DFT results

Formula, Symmetry, System, Method, Result, experimental value
hcp Co, P63/mmc, at 20 GPa, GGA-PBEsol, density of states within about 0.2 eV of the Fermi energy 0.834 states/eV per atom; DOS spin polarization near E_F -48.63 %; maximum local spin moment 1.570 μB, "Co (P63/mmc) at ambient pressure: ordered moment = 1.71 μB (powder, for Co)"
IrCu3N, Pm-3m, -, GGA-PBE, density of states within about 0.2 eV of the Fermi energy 0.801 states/eV per atom, -